W [Im-3m] | rSCAN | volume: 15.9 Å³ per atom [observed: volume = 15.85 Å³/atom (298 K, diffraction)]
rhombohedral SbVC2 [R3m], free-standing 2D crystal, 2-layer slab | PBE (remark: doubtful) | ionization potential: 5.66 eV
β-FeB [Pnma], (001) surface, 7.9 Å film | PBE | net moment: 0.83 μB per atom
tetragonal WO3 [P4/nmm], N at the O position (next to 1 W), 1 of 24 replaced | PBE | net spin moment of the cell: 1 μB | largest spin moment on one atom: 0.367 μB